KNaTl2I4 (P2/m), -1.5% uniaxial strain along [100] by GW (G0W0@r2SCAN) -> theoretical band gap 4.49 eV
tetragonal BiSeO (#139) by HSE06 -> theoretical band gap 1.04 eV
orthorhombic Ga2Al2PAs3 (#42), (001) biaxial strain, ε = -1.5% by B1WC -> theoretical band gap 1.94 eV
orthorhombic Ag2PbSiS2Se2 (#42) by HSE06 -> theoretical band gap 1.88 eV
trigonal Hf3SSe3Te2 (#156) by r2SCAN+SOC -> theoretical band gap 0.00 eV
h-BN (#194), +3% [0001]/[1-100] shear strain by GW (G0W0@HSE06) -> theoretical band gap 6.44 eV; vs observed: unstrained BN (hexagonal (α-BN), P63/mmc): band gap = 6.0 eV (approximate)
Zn3SbI3 (Pm) by r2SCAN+D3(BJ)-ATM -> theoretical band gap 1.50 eV
tetragonal Pt5Al (#123) by PBEsol -> theoretical band gap 0.00 eV
monoclinic Pb2Cd2S3Te (#8), ε = +1.6% along [010], all other strain components zero by HSE06 (remark: doubtful: the k-points may have missed a band edge, or a crossing of bands) -> theoretical band gap 1.34 eV
wurtsalt ZnZrN2, (0001) plane strained biaxially by +3%, remaining dimensions unchanged by HSEsol -> theoretical band gap 3.11 eV
cubic Cs2SrPbCl6 (#225) by PBEsol -> theoretical band gap 4.14 eV
rhombohedral Pt2SSeTe2 (#160) by HISS -> theoretical band gap 0.00 eV
tetragonal W2Ru (#123) by HSE12 -> theoretical band gap 0.00 eV
cubic Fr2KLaI6 (#225) by HSE06 -> theoretical band gap 4.42 eV
orthorhombic InGa3PAs3 (#38) by sX-LDA -> theoretical band gap 0.55 eV
SnGe3Si2N8 (R-3m) by HSE06 -> theoretical band gap 2.59 eV
rhombohedral Sc4Pt3 (#166) by HSE06 -> theoretical band gap 0.00 eV
trigonal CsAgSnCl6 (#149), +4.5% [11-20]/[1-100] shear strain by r2SCAN0 -> theoretical band gap 4.35 eV
WRuAl2 (Ama2) by HSE03+SOC -> theoretical band gap 0.00 eV
ScAs3Se6 (R3m) by HSE06+D3(BJ) -> theoretical band gap 1.03 eV
alpha-Li2O, (110) biaxial strain, ε = -1.5% by PBEsol -> theoretical band gap 4.85 eV; vs observed: unstrained Li2O (Fm-3m): band gap = 8.0 eV
monoclinic GaAlSe3 (#9) by r2SCANh+SOC -> theoretical band gap 2.43 eV
cubic NaAgTe (#216) by HSE06 -> theoretical band gap 1.42 eV
tetragonal LiCd2GaS4 (#121), (001) biaxial strain, ε = +1.5% by HSE03 -> theoretical band gap 2.86 eV
monoclinic Ba2CN2Br2 (#12) by WC -> theoretical band gap 3.86 eV
HfGaZn (Imma) by HISS -> theoretical band gap 0.00 eV
hexagonal Mo6GeSi2 (#189) by r2SCAN -> theoretical band gap 0.00 eV
tetragonal Sr2CaCu (#99) by PBEsol+D3(BJ) -> theoretical band gap 0.00 eV
tetragonal AlScIn2N4 (#139), at a pressure of 8 GPa by HSE06 -> theoretical band gap 2.43 eV
trigonal Ga5AlP4As2 (#156) by HSE12+SOC -> theoretical band gap 1.24 eV
tetragonal NbWO4 (#113) by LDA -> theoretical band gap 0.00 eV
tetragonal Na2BaSiSe4 (#121) by r2SCAN -> theoretical band gap 2.67 eV